DFT results

Crystal & Space group & System & experiment & Theory & Remark & Electron affinity [eV] \\
\hline
GaAlSe3 & Cc & (010) surface, 13.7 Å film & - & PBE & - & 4.5 \\
HfO2 & Pca21 & (100) surface, 10.4 Å film & HfO2 (phase not stated): electron affinity 2.5 eV & HSE06@PBE & - & 2.4 \\
SiH & P-3m1 & sheet, 2 layers & - & rev-vdW-DF2 & - & 3.2 \\
tetragonal SnSi2 & I4_1/amd & (101) surface plane, 4.0 Å film, hydrogen-capped & - & AM05 & - & 3.3 \\
InGaS2 & P-3m1 & sheet, 1 layer & - & PBE+D3 & doubtful & 4.6 \\
stishovite (SiO2) & - & (001) surface plane, 9.4 Å film & SiO2 (amorphous): electron affinity 0.9 eV (298 K) & PBEsol & - & 4.2 \\
wurtzite CdS & P6_3mc & (11-20) surface plane, 10.3 Å film & CdS (P63mc): electron affinity 4.5 eV (n-type) & r2SCAN & - & 4.1 \\
Ge3N4 & - & (0001) film, about 8 Å thick, with P for the outermost N & - & HSE06@PBE & - & 4.5 \\
rutile TiO2 & - & (001) surface plane, 4.4 Å film & TiO2 (rutile, P42/mnm): electron affinity 4 eV (single crystal, derived from Au barrier height, assuming effective mass 9 m0, Au Schottky barrier) & HSE06 & - & 3.3 \\
rock-salt NaCl & Fm-3m & (001) surface, 14.0 Å film & NaCl (Fm-3m): electron affinity 0.8 eV (published photoelectric threshold minus luminescence-excitation gap) & r2SCAN & - & 1.1 \\
2H-WTe2 & - & sheet, 1 layer & - & PBE & - & 3.6 \\
rhombohedral ordered AlP0.5As0.5 & R3m & (11-20) surface plane, 17.8 Å film & - & PW91 & - & 4.4 \\
monoclinic GaInAlN3 & C2/m & (100) surface plane, 7.5 Å film & - & r2SCAN & - & 6.3 \\
Janus SnSSe & - & sheet, 1 layer & - & PBE+D3 & doubtful & 5.4 \\
rhombohedral Mg2PBr & R3m & (11-20) surface plane, 4.2 Å film & - & PBE0@PBE & - & 3.0 \\
SrCaPBr & - & (110) film, about 9 Å thick (on the ordered crystal's own axes) & - & PBE & - & 2.7 \\
CsRbCl2 & P4/mmm & (110) surface, 13.5 Å film & - & PBE+D3(BJ) & - & 1.1 \\
WMoTe4 & Pmmn & sheet, 1 layer & - & rev-vdW-DF2 & - & 3.9 \\
tetragonal MgHf2N3I & P4/mmm & (110) surface plane, 6.7 Å film & - & PBE & - & 4.3 \\
orthorhombic ZrSe2 & Pca2_1 & (100) surface plane, 6.7 Å film & ZrSe2 (P-3m1): electron affinity 5.02 eV ((001) face, photoemission threshold minus known band gap) & rSCAN & - & 3.3 \\
tetragonal Cd2ZnTe3 & I-4m2 & (100) surface plane, 4.5 Å film & - & PBEsol & - & 3.3 \\
monoclinic TaVO5 & P2_1/m & (010) surface plane, 5.6 Å film & - & HSE06 & - & 4.5 \\
AlTaO4 & C2/m & (110) surface, 3.6 Å film & - & HSE06@PBE & - & 2.6 \\
2H-SnS2 & P-3m1 & sheet, 2 layers & SnS2 (P-3m1): electron affinity 4.16 eV (single crystal, 300 K, slight surface contamination, possible band bending, XPS and IPES) & rVV10 & - & 5.5 \\